We ran r2SCAN on a (112)-oriented Mn3B4 surface (No. 71) and found that its surface energy is 2.21 J/m².
We ran r²SCAN+rVV10 on the (011) surface of AgPSe (Pnma) and found that its work function is 5.37 eV.
When LaFe2Si2 (I4/mmm) is calculated with PBEsol, the calculated band gap is 0.00 eV.
We ran r²SCAN+DMFT at 600 K with a fixed double counting, paramagnetic on Ru4Co3KO12 (No. 204) (double counting: fixed, kelvin: 600) and found that its paramagnet's gap by DMFT is 0.0 eV.
When Rh2ZnSiS6 (No. 166) is calculated with r²SCAN+rVV10, the density is 4.72 g/cm³, the energy above competing phases is 189 meV/atom and the cohesive energy is 4.22 eV/atom.
When MnGeO5B (No. 14) is calculated with r²SCAN+U, the density is 4.97 g/cm³ and the energy above competing phases is 22 meV/atom.
We ran r2SCAN on Tc2Ti2Sr3BaO12 (No. 123) and found that its shear modulus is 109 GPa and its Young's modulus is 274 GPa.
When Mg5CrAs4 (R3m) is calculated with r²SCAN+rVV10, the density is 3.88 g/cm³, the energy above competing phases is 61 meV/atom, the cohesive energy is 3.15 eV/atom and the states at Fermi level is 0.10 per eV per atom.
Experimentally, ZnTe (zinc blende, F-43m) has a band gap of 2.25 eV. When ZnTe (Im-3) (start: HSE06) is calculated with GW (G0W0 from HSE06), the calculated band gap is 3.26 eV.
When the (101) surface of KGa2SbSe2 (P-4m2) is calculated with r²SCAN+rVV10, the surface energy is 0.47 J/m².
When Mn7MgH6 (No. 225) is calculated with r2SCAN, the largest atomic moment is 3.17 μB, the magnetisation is 0.00 T, the size of the spin polarisation at Fermi level is 0.00 % and the lead of parallel spins over the best other order is -99 meV per magnetic atom.
When MoCa3O5 (No. 2) is calculated with r2SCAN, the net moment is 0.00 μB per atom.
We ran r²SCAN+rVV10 on MoBa2N2 (No. 176) (remark: the magnetic order is undecided) and found that its net moment is 0.04 μB per atom.
When Rh6TaSb (No. 123) is calculated with r2SCAN, the energy of formation is -0.48 eV per atom.
We ran r2SCAN on NbYO3 (No. 57) and found that its volume is 12.6 Å³ per atom.
When Fe4MnN5 (No. 87) is calculated with r2SCAN, the largest atomic moment is 3.31 μB, the magnetisation is 0.00 T, the size of the spin polarisation at Fermi level is 0.00 % and the lead of parallel spins over the best other order is -30 meV per magnetic atom.
We ran r2SCAN on LiGaGe3 (Pmc21) and found that its volume is 19.6 Å³ per atom.
We ran r2SCAN on In2GeO2 (No. 4) and found that its net moment is 0.00 μB per atom.
As measured, TaB (Cmcm) has a volume of 11.21 Å³/atom (diffraction). When TaB (tantalum monoboride) (No. 62) (NSP calculation) is calculated with r2SCAN, the volume is 11.2 Å³ per atom.
We ran r2SCAN on Mo3GaO6 (No. 2) (NSP calculation) and found that its volume is 11.8 Å³ per atom.
When Mn3CH (No. 5) is calculated with r2SCAN, the density is 6.26 g/cm³, the energy above competing phases is 77 meV/atom, the cohesive energy is 3.97 eV/atom and the states at Fermi level is 0.35 per eV per atom.
When Bi2WO6 (Pca21) is measured, the density is 9.5 g/cm³. We ran HSE06 on Bi2WO6 (bismuth tungsten oxide) (No. 41) and found that its calculated least direct gap is 3.55 eV, its calculated band gap with spin-orbit coupling is 3.52 eV, its density is 9.12 g/cm³ and its energy above competing phases is -37 meV/atom.
When Cu11Pd3Ni4Co6 (No. 139) is calculated with r2SCAN, the shear modulus is 69 GPa and the Young's modulus is 185 GPa.
We ran r²SCAN+U on paramontroseite vanadium(IV) oxide and found that its largest atomic moment is 0.88 μB, its magnetisation is 0.36 T, its size of the spin polarisation at Fermi level is 100 % and its lead of parallel spins over the best other order is 10.5 meV per magnetic atom.
When In2BiTe4 (No. 87) is calculated with r²SCAN+rVV10, the volume is 35.8 Å³ per atom.
When FeMgCuO3 (No. 129) is calculated with r²SCAN+U, the density is 5.49 g/cm³, the energy above competing phases is 180 meV/atom and the states at Fermi level is 0.42 per eV per atom.
We ran r2SCAN on a (10-2)-oriented Be23Si5N22 surface (No. 6) (remark: may be polar) and found that its surface energy is 2.32 J/m².
When GaBa2K2Ge2 (No. 164) is calculated with r2SCAN, the volume is 42.1 Å³ per atom.
We ran r²SCAN+rVV10 on a (10-10)-oriented BiI2F surface (No. 164) and found that its ionization potential is 6.58 eV.
We ran r²SCAN+U on Cu6YO8 (No. 225) and found that its bulk modulus is 141 GPa.
When Ta4CuC3 (P63/mmc) is calculated with r2SCAN, the shear modulus is 109 GPa and the Young's modulus is 286 GPa.
When Al4Ga7As11 (No. 156) is calculated with HSE06, the calculated band gap is 1.61 eV.